* Rb2CdGeCl6 [Fm-3m, no. 225]: HSE06 computed E_g 2.62 eV
* Fr2KInBr6 [Fm-3m]: HSE06 computed E_g 3.74 eV
* Bi7Fe3Ti3O21 [Cm]: HSE06 computed E_g 3.35 eV
* Eu5Si3 [I4/mcm, no. 140]: r2SCAN computed E_g 0.00 eV
* Mg5Zr4 [I4/mmm, no. 139]: r2SCAN computed E_g 0.00 eV
* Cu6TiGeSe8 [F-43m, no. 216]: HSE06 computed E_g 0.00 eV
* Cr2Ge2O7 [C2/m, no. 12]: HSE06 computed E_g 4.27 eV
* C11H17N5S2 [P-1, no. 2]: HSE06 computed E_g 3.12 eV
* Cs2U2S5 [Cmce, no. 64]: HSE06 computed E_g 1.98 eV
* Ag2HgSeBr2 [Cmc21, no. 36]: HSE06 computed E_g 2.10 eV
* Ni3TeO6 [R3]: HSE06 computed E_g 3.37 eV [observed: band gap 2.6 eV (single crystal, optical transmittance)]
* Mn7(PO4)6 [P-1, no. 2]: HSE06 computed E_g 1.79 eV